Calculated properties

Nb$_4$VS$_8$ (P6$_3$/mmc, no. 194) | DFT-PBEsol (remark: the magnetic order is undecided) | magnetization M 0.12 Bohr magnetons per atom
NaSrFeIrO$_6$ (R3, no. 146) | r2SCAN+U | maximum local magnetic moment 3.92 μB | saturation magnetic polarisation J$_s$ 0.00 T | energy gain of the FM state over the most stable alternative spin configuration -103 meV per magnetic atom
SbSeCl (R-3m, no. 166) | optB86b-vdW | magnetization M 0.00 Bohr magnetons per atom
Lu2Mn6O9 (Cmc21) | r2SCAN+U | volume per atom 11.6 Å^3/atom
Si$_2$B$_{11}$O$_{10}$S$_7$ (P-3, no. 147) | r2SCAN+rVV10 | E$_{hull}$ (compound itself excluded from the hull) 37 meV per atom
Ba$_2$ZrMoO$_6$ (P4$_2$/mmc, no. 131) | r2SCAN+U | ρ 6.51 g/cm³ | E$_{hull}$ (compound itself excluded from the hull) 10 meV per atom
V3O5 (Cc) | r2SCAN+U | volume per atom 10.0 Å^3/atom; vs experiment: V3O5 (C2/c): volume = 10.17 Å³/atom (diffraction)
Gd$_2$O$_2$(CN$_2$) (gadolinium oxycyanamide) (P-3m1, no. 164) | DFT-PBE | elastic shear modulus 30.4 GPa | elastic modulus 84 GPa
Pb$_3$TeO$_4$I$_2$ (Amm2, no. 38) | DFT-r2SCAN | ρ 7.79 g/cm³ | E$_{hull}$ (compound itself excluded from the hull) -13 meV per atom | crystal binding energy relative to isolated atoms 3.60 eV atom⁻¹; vs experiment: Pb3TeO4I2 (tetragonal): density = 7.73 g/cm³ (powder, X-ray density)
tetragonal CaTiO3 (I4/mcm) | DFT-r2SCAN | E$_f$ -3.44 eV atom⁻¹; vs experiment: CaTiO3 (Pnma): formation enthalpy = -1660.6 kJ/mol (298 K)
MgPdF$_6$ (P-1, no. 2) | r2SCAN+rVV10 | calculated VBM–CBM gap 2.21 eV
FeSc$_3$O$_6$ (Cm, no. 8) | DFT-r2SCAN | maximum local magnetic moment 3.64 μB | saturation magnetic polarisation J$_s$ 0.00 T | energy gain of the FM state over the most stable alternative spin configuration -161 meV per magnetic atom
Ti$_2$TeCl$_4$ (C2/c, no. 15) | r2SCAN+U+rVV10 | volume per atom 26.3 Å^3/atom
VWC2 (P63/mmc) | DFT-r2SCAN | ρ 10.78 g/cm³ | crystal binding energy relative to isolated atoms 7.19 eV atom⁻¹ | electronic DOS g(E$_F$) 0.21 per eV per atom
Cs$_2$TlCl$_3$ (P-3m1, no. 164) | PET-MAD, harmonic, on a structure that the potential relaxed and DFT didn't | minimum optical mode frequency at Γ from a machine-learning force field (MLFF, imaginary modes negative) -44 1/cm | highest Γ-point phonon frequency without LO-TO splitting (machine-learning potential) 133 1/cm | MLIP-predicted frequency of the softest cell-doubling mode (negative for an unstable mode) -54 1/cm | imaginary soft-mode frequency from an ML potential (most negative value, 0 if none) -54 1/cm | maximum phonon frequency (machine-learning potential) 158 1/cm
KMnSb (P4/nmm) | DFT-PBE | E$_f$ -0.24 eV atom⁻¹
LiCuSe (I4/mmm, no. 139) | r2SCANh | calculated VBM–CBM gap 2.70 eV
Sc2Be3C3 (P63/mmc) | DFT-PBE | ρ 3.32 g/cm³ | E$_{hull}$ (compound itself excluded from the hull) -30 meV per atom | crystal binding energy relative to isolated atoms 5.79 eV atom⁻¹ | electronic DOS g(E$_F$) 0.05 per eV per atom
Ca$_2$YN$_2$ (R3m, no. 160) | DFT-r2SCAN | volume per atom 20.0 Å^3/atom
Mg$_3$W$_2$Cl$_{12}$ (P-31m, no. 162) | r2SCAN+U | ρ 3.44 g/cm³ | E$_{hull}$ (compound itself excluded from the hull) 1 meV per atom
YCu$_2$Ge$_2$ (I4/mmm, no. 139) | DFT-r2SCAN | volume per atom 16.7 Å^3/atom
LaIr$_2$B$_2$ (I4/mmm, no. 139) | DFT-r2SCAN | E$_f$ -0.76 eV atom⁻¹
FeV2O4 (I41/amd) | DFT-r2SCAN | E$_f$ -2.31 eV atom⁻¹
vanadium(IV) oxide(M1) | r2SCAN+U | ρ 4.64 g/cm³ | E$_{hull}$ (compound itself excluded from the hull) -9 meV per atom; vs experiment: density = 4.65 g/cm³ (specific gravity)
Y2CoPa4O14 (C2/m) | r2SCAN+U | bulk modulus B$_0$ 202 GPa
LuNi$_2$Be$_3$ (P6/mmm, no. 191) | DFT-r2SCAN | volume per atom 11.7 Å^3/atom
SbSeI (antimony selenide iodide) (Pnma, no. 62) | optB86b-vdW | magnetization M 0.00 Bohr magnetons per atom
LiLaSi$_2$S$_6$ (C2, no. 5) | DFT-r2SCAN | volume per atom 23.4 Å^3/atom
Li$_3$ScBi$_2$ (Ibam, no. 72) | r2SCAN+rVV10 | ρ 5.18 g/cm³ | crystal binding energy relative to isolated atoms 3.00 eV atom⁻¹
tetragonal AuBr3Cs perovskite | r2SCAN+rVV10 | volume per atom 33.2 Å^3/atom
Na$_5$Fe$_3$O$_8$ (P4$_3$2$_1$2, no. 96) | DFT-r2SCAN | magnetization M 0.00 Bohr magnetons per atom
YAsTe (P4/nmm, no. 129) | DFT-r2SCAN | E$_f$ -1.31 eV atom⁻¹